Simulation summary

When the (11-20) surface of Sc2In2S (space group R-3m) (5.2 Å film) is calculated with EV93, the density of states within about 0.2 eV of the Fermi energy is 0.868 states/eV per atom. When monoclinic RhCo(001) (space group C2/m, #12) (4.3-Å-thick slab) is calculated with r2SCAN, the density of states within about 0.2 eV of the Fermi energy is 1.015 states/eV per atom, the spin polarization around the Fermi energy is -67.39 % and the largest single-site spin moment (m$_{max}$) is 2.161 Bohr magnetons. When orthorhombic NbW$_{2}$Mo$_{3}$(100) (space group Cmmm, #65) (9.0-Å-thick slab) is calculated with mBEEF, the density of states within about 0.2 eV of the Fermi energy is 0.735 states/eV per atom. We ran TASK on a (001) film of Au2SnBi (about 8 Å thick ({10-10} on the underlying hexagonal axes)) and found that its density of states within about 0.2 eV of the Fermi energy is 0.332 states/eV per atom. We ran optB88-vdW on a film, in (10$\bar{1}$0) orientation, of Zr$_{3}$CoNi$_{2}$Al$_{3}$ (thickness ≈ 12 Å, indices referred to the ordered cell, Pt substituted for the outermost Ni) and found that its density of states within about 0.2 eV of the Fermi energy is 0.784 states/eV per atom. We ran r2SCAN on hexagonal MnNi$_{5}$(10$\bar{1}$0) (space group P$\bar{6}$2m, #189) (11.1-Å-thick slab) and found that its density of states within about 0.2 eV of the Fermi energy is 0.805 states/eV per atom, its spin polarization around the Fermi energy is -54.56 % and its largest single-site spin moment (m$_{max}$) is 3.639 Bohr magnetons. When a film, in (10$\bar{1}$0) orientation, of VAl$_{5}$ (approximately 13 Å in thickness, {11-20}-oriented in the parent hexagonal frame, thallium in place of the outermost aluminum) is calculated with r2SCAN (remark: doubtful), the density of states within about 0.2 eV of the Fermi energy is 0.452 states/eV per atom, the spin polarization around the Fermi energy is -2.23 % and the largest single-site spin moment (m$_{max}$) is 2.799 Bohr magnetons. When a film, in (100) orientation, of Zr$_{2}$Nb (≈8 Å thick, Nb → Ta substitution at the outermost Nb sites) is calculated with LDA, the density of states within about 0.2 eV of the Fermi energy is 1.490 states/eV per atom. We ran r2SCAN+D3(BJ)-ATM on the (100) surface of Ag7In3 (space group C2/m) (21.9 Å film) and found that its density of states within about 0.2 eV of the Fermi energy is 0.291 states/eV per atom. We ran r2SCAN on orthorhombic LaNiSnSi(001) (space group Cmcm, #63) (8.6-Å-thick slab) and found that its density of states within about 0.2 eV of the Fermi energy is 0.552 states/eV per atom. When cubic LaIrGe(001) (space group P2$_{1}$3, #198) (12.9-Å-thick slab) is calculated with HSEsol+SOC, the density of states within about 0.2 eV of the Fermi energy is 0.412 states/eV per atom. When tetragonal TiPd$_{4}$(110) (space group I4/m, #87) (8.7-Å-thick slab) is calculated with r2SCAN+SOC, the density of states within about 0.2 eV of the Fermi energy is 0.707 states/eV per atom. We ran LDA on a free-standing 2D crystal of hexagonal titanium ditelluride (space group P6$_{3}$mc, #186) (4-layer) and found that its density of states within about 0.2 eV of the Fermi energy is 0.520 states/eV per atom. We ran r2SCAN on orthorhombic CrPt$_{5}$(010) (space group Cmmm, #65) (11.7-Å-thick slab) and found that its density of states within about 0.2 eV of the Fermi energy is 1.204 states/eV per atom, its spin polarization around the Fermi energy is 40.48 % and its largest single-site spin moment (m$_{max}$) is 3.041 Bohr magnetons. When orthorhombic CrRu$_{3}$(100) (space group Pmmn, #59) (8.4-Å-thick slab) is calculated with r2SCAN+rVV10, the density of states within about 0.2 eV of the Fermi energy is 1.038 states/eV per atom. When rhombohedral CoPtGe$_{4}$ (space group R$\bar{3}$m, #166) is calculated with LDA, the density of states within about 0.2 eV of the Fermi energy is 0.286 states/eV per atom. When monoclinic Fe$_{2}$AgS$_{3}$(010) (space group P2$_{1}$/c, #14) (9.2-Å-thick slab) is calculated with r2SCAN, the density of states within about 0.2 eV of the Fermi energy is 0.579 states/eV per atom, the spin polarization around the Fermi energy is 6.66 % and the largest single-site spin moment (m$_{max}$) is 2.991 Bohr magnetons. When NbCo2Al (Fm-3m) is measured, the ordered moment is 0.67 μB (for Co). When Heusler NbCo$_{2}$Al is calculated with PBEsol, the density of states within about 0.2 eV of the Fermi energy is 0.353 states/eV per atom, the average Fermi velocity is 3.096 10⁵ m/s, the spin polarization around the Fermi energy is 52.12 % and the largest single-site spin moment (m$_{max}$) is 1.014 Bohr magnetons. When monoclinic Nb$_{4}$Pt(100) (space group C2/m, #12) (13.2-Å-thick slab) is calculated with PBEsol, the density of states within about 0.2 eV of the Fermi energy is 1.040 states/eV per atom. We ran r2SCAN on tetragonal Rh$_{3}$Al(100) (space group I4/mmm, #139) (7.6-Å-thick slab) and found that its density of states within about 0.2 eV of the Fermi energy is 1.039 states/eV per atom. We ran r2SCAN on tetragonal La$_{8}$Zn (space group I4/mmm, #139) and found that its density of states within about 0.2 eV of the Fermi energy is 1.396 states/eV per atom. We ran HISS+SOC on hexagonal BaHfAu$_{2}$Ga$_{2}$(11$\bar{2}$0) (space group P$\bar{6}$m2, #187) (8.9-Å-thick slab) and found that its density of states within about 0.2 eV of the Fermi energy is 0.486 states/eV per atom. We ran vdW-DF2 on orthorhombic Mg$_{2}$Pd$_{5}$Al(100) (space group Pbam, #55) (5.4-Å-thick slab) and found that its density of states within about 0.2 eV of the Fermi energy is 0.398 states/eV per atom. We ran HSE06 on cubic LaYCu$_{2}$ (space group Fm$\bar{3}$m, #225) and found that its density of states within about 0.2 eV of the Fermi energy is 0.598 states/eV per atom and its average Fermi velocity is 4.874 10⁵ m/s.